Experimentally, Pt3Ga (Pm-3m) has a formation enthalpy of -165 kJ/mol (powder, direct synthesis calorimetry at 1373 K). With r2SCAN, we obtain for L12 Pt3Ga [Pm-3m] an enthalpy of formation of -0.46 eV per atom.
Calculations on Hf2Al4C5 [No. 166] with r²SCAN+D4 yield an enthalpy of formation of -0.54 eV per atom.
Calculations on TiNb2SbTe6 [No. 42] (temperature: 600, bands: hse06, doping: 21) with r²SCAN's bands fitted to HSE06's (with spin-orbit coupling) yield a HSE06+SOC band gap of the bands used (negative for band overlap) of 0.83 eV.
With phonons alone in r²SCAN, at 300 K, we obtain for NaBaAg [No. 63] an electron λ_mfp (300 K, r2SCAN, any SOC correction applied) of 6.6 nm and an intrinsic (phonon-limited) resistivity ρ at 300 K of 37.77 μΩ·cm.